DFT (PBE) predicts that a hcp zinc(10$\bar{1}$0) slab (13.8 Å thick) has a WF of 4.07 eV. In the lab, Zn (P63/mmc) shows a work function of 4.26 eV.
DFT (PBE) gives SnSi2Ge3 [P3m1] an average DOS within approximately ±0.4 eV of the Fermi level of 0.082 states/eV per atom.
r2SCAN meta-GGA gives dhcp aluminum a unit cell dimension a of 2.822 Å, a cell length c of 9.278 Å, a density of 2.801 g/cm3, a mean nearest-neighbour (NN) spacing of 2.822 Å and a minimum distance between any two atoms of 2.822 Å. When Al (phase not stated) is measured, the density is 2.7 g/cm³ (4.2 K, 99.7% purity).
DFT (PBEsol) predicts that YFe$_{2}$B$_{2}$ [I4/mmm, tetragonal] has an average DOS within approximately ±0.4 eV of the Fermi level of 0.750 states/eV per atom, a spin polarization around the Fermi energy of -34.12 % and a highest spin moment of any atom of 0.660 Bohr magnetons.
DFT (PBE) gives a neutral missing tellurium atom (site 3 of 4) in ordered GeS$_{0.2}$Te$_{0.8}$ [Cm, monoclinic] (30-site supercell) an average outward relaxation of the first-neighbor shell around the defect of -0.093 Å and a largest atomic shift in the host crystal of 0.647 Å.
DFT (PBEsol) gives ordered Ga$_{0.5}$Al$_{0.5}$As [Pmn2$_{1}$, orthorhombic] (remark: doubtful) a mean clamped-ion dielectric constant of 11.61 and a long-wavelength index of refraction (isotropic average) of 3.408.
PET-OMAD-S (machine-learned potential) gives Y$_{2}$Al$_{3}$SnSi [Cm, monoclinic] a G$_{Hill}$ of 46.72 GPa and an E$_{VRH}$ of 116.4 GPa.
PET-MAD-S 1.6 (machine-learned potential) predicts that an AuCuSn$_{2}$(11$\bar{2}$0) slab [P$\bar{3}$m1, trigonal] (6.5 Å thick) has a surface energy σ of 0.83 J m⁻².
SevenNet-0 (machine-learned potential) predicts that Ti$_{2}$SnO$_{6}$ [C222, orthorhombic] has a volume of 21.4 Å³ per atom.
DFT (PBEsol) predicts that a neutral Li interstitial in GeTiO4 [Cmmm] (24-atom cell, from the pure elements) has a formation enthalpy of -1.17 eV.
PBE+D3(BJ) gives gallium arsenide a volume of 23.1 Å³ per atom. As measured, it has a volume of 22.59 Å³/atom (diffraction).
DFT (PBE) gives Ge substituting for Si (next to 1 Co, 6 Ni and 6 Si) in CoNi3Si4 [R3] (1 in 16) a unit cell dimension a of 6.370 Å, a cell length c of 7.777 Å, a mean distance between the dopant and its 13 nearest neighbours of 2.613 Å and an atomic volume change ΔΩ/Ω$_{0}$ of 0.931 %.
DFT (PBEsol) gives LaLuCO [R3m, rhombohedral] a unit cell dimension a of 3.552 Å, a cell length c of 17.60 Å, a density of 8.857 g/cm3, a mean nearest-neighbour (NN) spacing of 2.453 Å and a minimum distance between any two atoms of 2.412 Å.
DFT (PBE) gives AgCdSb$_{3}$ [I4mm, tetragonal] an average DOS within approximately ±0.2 eV of the Fermi level of 0.458 states/eV per atom.
r2SCAN meta-GGA gives a RuRh$_{2}$CoAl$_{4}$(110) slab [P4mm, tetragonal] (4.2 Å thick) a WF of 4.76 eV.
DFT (PBEsol) predicts that trigonal Se [P3221] has a unit cell dimension a of 4.034 Å and a cell length c of 5.129 Å. When it is measured, a = 4.364 Å (300 K).
PET-OMAD-S (machine-learned potential) gives Zr8CN7 [Fm-3m] a ΔE$_{mix}$ vs. Fm$\bar{3}$m ZrN and Fm$\bar{3}$m ZrC of -20.87 meV/atom.
HSE06@PBE predicts that the (11-20) surface of CdZn3S4 [P3m1] (9.8 Å film) has a computed min. direct gap of 3.191 eV. When Cd0.25Zn0.75S (alloy, P63mc) is measured, the band gap is 3.2 eV (film, optical absorption).
B3LYP gives an In$_{3}$Al$_{3}$P$_{3}$Sb$_{2}$As(10$\bar{1}$0) slab [P31m, trigonal] (12.6 Å thick) a computed energy gap of 1.66 eV.
r2SCAN+rVV10 gives Mn substituting for Ti (site 3 of 3) in Ti3VAl2C2 [P3m1] (1 in 12) an energy of substitution of 1.43 eV.
DFT (PBE) predicts that a neutral missing silicon atom in TiSi$_{2}$O$_{6}$ [C2, monoclinic] (36-site supercell) has a total magnetic moment per cell of 4 Bohr magnetons and a highest spin moment of any atom of 0.743 Bohr magnetons.
LAK predicts that MgMn$_{6}$Al$_{3}$As$_{3}$ [P$\bar{6}$m2, hexagonal] has a computed energy gap of 0.00 eV.
PBE+D3 gives silicon disulfide [P2$_{1}$/c, monoclinic] a conduction-band effective mass of 0.55 mₑ.
HSE06@PBE predicts that a (001) film of Ba2SnO4 (about 13 Å thick) has an E$_{vac}$ − E$_{CBM}$ of 1.06 eV.
DFT (PBE) predicts that the (11-20) surface of PbSnSSe [R3m] (6.4 Å film) has a mean nearest-neighbour (NN) spacing of 2.652 Å, a geometric slab thickness excluding atomic radii of 4.190 Å and a minimum distance between any two atoms of 2.538 Å.
LAK predicts that carbon on the nitrogen site (site 2 of 4) in ordered Ge$_{1.5}$Si$_{1.5}$N$_{4}$ [C2, monoclinic] (1 out of 16) (remark: doubtful: it includes the strain energy of another functional's geometry) has an energy of substitution of 2.72 eV.
BLYP gives a hexagonal nickel selenide(10$\bar{1}$0) slab [P6$_{3}$/mmc, hexagonal] (6.3 Å thick) a surface energy σ of 0.29 J m⁻².
r2SCAN meta-GGA predicts that K$_{2}$Na$_{2}$H$_{4}$Se$_{3}$S [Cm, monoclinic] has a ΔH$_{f}$ of -0.77 eV atom⁻¹.
DFT (PBE) gives SiGeCO$_{6}$ [P2, monoclinic] an average distance d$_{avg}$ from Si to the 4 nearest atoms of 1.618 Å and an average distance d$_{avg}$ from C to the 4 nearest atoms of 1.389 Å.
DFT (PBE) gives carbon on the nitrogen site in willemite-II silicon nitride (6.25% C doping) a total magnetic moment per cell of 1 Bohr magnetons and a highest spin moment of any atom of 0.222 Bohr magnetons.
DFT (PBE) predicts that a substitutional gallium impurity in hexagonal diamond silicon (1 out of 36) has a unit cell dimension a of 3.850 Å, a cell length c of 6.388 Å, a mean distance between the dopant and its 4 nearest neighbours of 2.404 Å and an atomic volume change ΔΩ/Ω$_{0}$ of 0.361 %.
PET-OMat-S (machine-learned potential) predicts that ordered InP$_{0.4}$As$_{0.6}$ [Imm2, orthorhombic] has a G$_{Hill}$ of 28.33 GPa, an E$_{VRH}$ of 71.88 GPa, a largest normal-mode wavenumber at the simulation cell's Brillouin-zone center of 303.1 cm-1, a Hill-averaged Poisson ratio of 0.269, a Vickers hardness H$_{V}$ from an empirical formula of 4.277 GPa and a longitudinal sound velocity v$_{l}$ (polycrystalline) of 4.214 km s⁻¹.